First-principles data

With HSE06, corrected for spin-orbit coupling, we obtain for Cs1 Te3 Tm1 Zn1 in Cmcm, orthorhombic an E_form of -1.26 eV atom⁻¹.

Calculations on Fe2 Ge3 in P-4c2, tetragonal with HSE06+D3 yield an E_form of 0.08 eV atom⁻¹.

In the lab, Na2Te (Fm-3m) shows a formation enthalpy of -82 kcal/mol (CaF2 type, 298 K). With PBEsol, we obtain for Na2Te in Fm-3m an E_form of -0.90 eV atom⁻¹.

Calculations on P2 S6 Sn1 in R3, rhombohedral with vdW-DF-cx yield an E_form of -0.30 eV atom⁻¹.

With r2SCAN+D4, we obtain for tetragonal Na3PS4 in P-421c an E_form of -1.06 eV atom⁻¹.

In the lab, Ce1 Pt1 (Cmcm) shows a formation enthalpy of -207.6 kJ/mol (298 K, high temperature calorimetry). With revTPSS, we obtain for Ce1 Pt1 in Cmcm, orthorhombic an E_form of -0.89 eV atom⁻¹.

In experiments on YF3 (Pnma), the formation enthalpy is -1718.8 kJ/mol (298 K). Calculations on orthorhombic YF3 in Pnma, orthorhombic with PBEsol yield an E_form of -4.16 eV atom⁻¹.

Calculations on CsCuZrS3 in Cmcm with r2SCANh yield an E_form of -1.54 eV atom⁻¹.

In experiments on CaNb2O6 (Pbcn), the formation enthalpy is -2664 kJ/mol (powder, 298.15 K). Calculations on CaNb2O6 in Pbcn with optB86b-vdW yield an E_form of -3.06 eV atom⁻¹.

With HSEsol, we obtain for Lu5Sn3 in P63/mcm an E_form of -0.80 eV atom⁻¹.

With BEEF-vdW, we obtain for Pd3P2S8 in P-3m1 an E_form of -0.32 eV atom⁻¹.

In experiments on PbSe (Fm-3m), the formation enthalpy is -100 kJ/mol, or -0.5182 eV/atom (cubic, 298 K). With SCAN, we obtain for rock-salt PbSe an E_form of -0.56 eV atom⁻¹.

Experiment gives NiP2 (C2/c) a formation enthalpy of -40 kcal/mol, or -0.578 eV/atom (298 K). With PBE, we obtain for monoclinic NiP2 in C2/c, monoclinic an E_form of -0.39 eV atom⁻¹.

Calculations on spinel CuRh2S4 in Fd-3m, cubic with r2SCAN+D3 yield an E_form of -0.58 eV atom⁻¹.

Calculations on Fe1 Rh2 Sn1 in I4/mmm, tetragonal with r2SCAN+D3 yield an E_form of -0.40 eV atom⁻¹.

With r2SCAN, we obtain for Mn2Mo3O8 in P63mc an E_form of -2.12 eV atom⁻¹.

With PBEsol, we obtain for Cl3 Hg1 Tl1 in Pnma, orthorhombic an E_form of -0.81 eV atom⁻¹.

In experiments on SnSe2 (P-3m1), the formation enthalpy is -124.7 kJ/mol (298 K). Calculations on 1T-SnSe2 in P-3m1 with vdW-DF3-opt2 yield an E_form of -0.33 eV atom⁻¹.

With PBEsol, we obtain for Bi4 Ce3 Pd3 in I-43d, cubic an E_form of -0.79 eV atom⁻¹.

Calculations on green phase BaDy2CuO5 with HSEsol yield an E_form of -2.94 eV atom⁻¹.

Calculations on Cr2GeC MAX phase in P63/mmc with SCAN yield an E_form of -0.04 eV atom⁻¹.

As measured, MgI2 (P-3m1) has a formation enthalpy of -364.1 kJ/mol (quoted from a thermochemical compilation). With revPBE+D3, we obtain for CdI2-type MgI2 in P-3m1 an E_form of -1.08 eV atom⁻¹.

Calculations on Eu3Fe5O12 in Ia-3d with PBE yield an E_form of -1.95 eV atom⁻¹.

Experimentally, Ni3 Sn4 (C2/m) has a formation enthalpy of -168 kJ/mol (solution calorimetry in liquid tin). Calculations on Ni3 Sn4 in C2/m, monoclinic with r2SCAN+D3 yield an E_form of -0.21 eV atom⁻¹.